Computed values

When CsRbSe (cesium rubidium selenide) (R-3m) is calculated with r2SCAN+rVV10, the D_calc is 3.63 g/cm^3 and the cohesive energy is 2.71 eV/atom.
When the La-Ni-Pd compound LaNi₄Pd (Cmmm) is calculated with DFT-PBE, the D_calc is 8.70 g/cm^3, the energy above the convex hull of competing phases is 9 meV/atom, the cohesive energy is 4.85 eV/atom and the density of states at the Fermi energy is 0.98 per eV per atom.
We ran DFT-r2SCAN on MgHfF₆ (magnesium hafnium fluoride) (Fm-3m) and found that its ε_∞ (r2SCAN) is 1.93.
When barium magnesium tetrafluoride (Cmc2₁) is calculated with DFT-r2SCAN, the shear modulus is 34 GPa and the Young's modulus of elasticity is 86 GPa. In experiments on it, the shear modulus is 33.18 GPa (orthorhombic, 293 K, Hill average of single-crystal constants, ultrasonic pulse).
When the Zr-Co-Al compound Zr₃Co₅Al₃ (P3m1) is calculated with DFT-PBE, the energy above the convex hull of competing phases is 21 meV/atom.
When CsCuO₂ (cesium copper oxide) (Cmcm) is calculated with DFT-HSE06, the net magnetic moment μ is 0.00 μB per atom.
When trilithium tantalate (P2/c) is calculated with DFT-r2SCAN, the cell volume per atom is 9.3 Å^3/atom. Measurements on Li3TaO4 (C2/c) find a volume of 9.43 Å³/atom (293 K, diffraction).
When Pr₄Al₃Si₅ (praseodymium aluminum silicide) (Pmm2) is calculated with DFT-r2SCAN (remark: 4f moments left out), the net magnetic moment μ is 0.00 μB per atom.
We ran r2SCAN+rVV10 on Mo5Te7Se3 (R3m) and found that its ΔE_f is -0.41 eV/atom.
We ran r2SCAN+rVV10 on Tl₃MnBr₅ (thallium manganese bromide) (Cmcm) and found that its calculated energy band gap is 2.46 eV.
We ran r2SCAN+rVV10 on Cs2ZnOs(CN)6 (Fm-3m) and found that its shear modulus is 10 GPa and its Young's modulus of elasticity is 29 GPa.
When antimony selenide iodide (Pnma) is calculated with rev-vdW-DF2, the ΔE_f is -0.32 eV/atom. Experimentally, SbSeI (Pnma) has a formation enthalpy of -22.3 kcal/mol (vapour pressure measurement).
We ran r2SCAN+U on MnTa₃O₅ (manganese tantalum oxide) (P-1) and found that its ΔE_f is -2.43 eV/atom.
When HgMo6S8 (R-3) is calculated with DFT-r2SCAN, the net magnetic moment μ is 0.00 μB per atom.
We ran DFT-r2SCAN on the Mn-Ga compound Mn₂Ga (P4/nmm) and found that its cell volume per atom is 15.4 Å^3/atom.
When NbV₂B₂ (niobium vanadium boride) (P4/mbm) is calculated with DFT-r2SCAN, the net magnetic moment μ is 0.00 μB per atom.
When Mn₂Co₂RhSb (manganese cobalt rhodium antimonide) (P4/nmm) is calculated with DFT-r2SCAN, the ΔE_f is -0.30 eV/atom.
We ran DFT-r2SCAN on La₂Rh₃Ir₃B₄ (lanthanum rhodium iridium boride) (P6/mmm) and found that its net magnetic moment μ is 0.00 μB per atom.
When the Ta-W-Ni-Os compound Ta₄WNi₂Os (Pmma) is calculated with DFT-PBE, the cell volume per atom is 15.6 Å^3/atom.
We ran DD-r2SCANH on sodium acid sulfate (Cc) and found that its calculated energy band gap is 10.93 eV.
When Li5Mn2O2F8 (P1) is calculated with r2SCAN+U (remark: the magnetic order is undecided), the largest site-resolved magnetic moment is 3.25 μB, the saturation magnetic polarisation J_s is 0.00 T and the magnetic energy difference ΔE = E_other − E_FM (lowest-energy other order) is -34 meV per magnetic atom.
We ran DFT-r2SCAN on the Li-Pd compound Li₁₃Pd₃ (P4/mmm) and found that its ΔE_f is -0.20 eV/atom.
We ran DFT-HSE06 on HfSnO₄ (hafnium tin oxide) (P-4m2) and found that its calculated minimum vertical gap between the valence and conduction bands is 3.76 eV, its D_calc is 8.88 g/cm^3 and its energy above the convex hull of competing phases is 126 meV/atom.
We ran DFT-r2SCAN on TlAuS₂ (thallium gold sulfide) (Imma) and found that its cell volume per atom is 23.1 Å^3/atom.